Q: What does DFT (PBEsol) give for NdGa3 (No. 221)?
A: The volume per atom is 19.3 Å^3/atom.

Q: What does DFT (PBEsol) give for TiSO5 (Pnma) (at 6 GPa)?
A: The volume per atom is 13.0 Å^3/atom.
Measurements on TiSO5 (Pnma) at ambient pressure find a volume of 12.95 Å³/atom (298 K, diffraction).

Task: estimate the EAM (force field) result for PtNi2Cu4 (R3m) (+1% uniaxial strain along [0001]).
Answer: volume per atom 11.9 Å^3/atom

Task: estimate the GFN1-xTB (tight binding) result for TlIn3N4 (P3m1).
Answer: volume per atom 17.4 Å^3/atom

Q: What does DFT (r2SCAN) give for Hf2Ti6CN3 (No. 12) (-3% uniaxial strain along [100])?
A: The volume per atom is 13.2 Å^3/atom.

Task: estimate the CHGNet 0.3.0 (machine-learned potential) result for CuAu-I ordered In0.5Ga0.5As (+1.6% biaxial strain in the (001) plane).
Answer: volume per atom 26.8 Å^3/atom

Q: What does Stillinger-Weber (force field) give for ordered Cd0.25Zn0.75Te (No. 115)?
A: The volume per atom is 29.7 Å^3/atom.

Task: estimate the DFT (PBEsol) result for CaHgI3 (No. 161).
Answer: volume per atom 38.1 Å^3/atom

Task: estimate the DFT (PBEsol) result for NiFe2Co (No. 139).
Answer: volume per atom 10.8 Å^3/atom

Task: estimate the DFT (r2SCAN) result for Ga3Al4P7 (R3m) (R3m order with 14% unlike pairs).
Answer: volume per atom 20.4 Å^3/atom

Task: estimate the DFT (PBEsol) result for Mo3CrN4 (P2/m) (+3% biaxial strain in the (001) plane) (remark: doubtful).
Answer: volume per atom 9.8 Å^3/atom

Task: estimate the DFT (PBEsol) result for MgCd2S3 (No. 71).
Answer: volume per atom 19.0 Å^3/atom

Q: What does rev-vdW-DF2 give for Sn3CdO4 (No. 12) (+3.6% biaxial strain in the (001) plane)?
A: The volume per atom is 17.1 Å^3/atom.

Q: What does DFT (PBEsol) give for TaGe (No. 194)?
A: The volume per atom is 21.5 Å^3/atom.

Q: What does DFT (PBEsol) give for ordered Zr0.5Hf0.5Mo2N3 (No. 164) (-1% uniaxial strain along [0001])?
A: The volume per atom is 10.4 Å^3/atom.

Q: What does DFT (PBE) give for AlScInN3 (P3m1)?
A: The volume per atom is 11.0 Å^3/atom.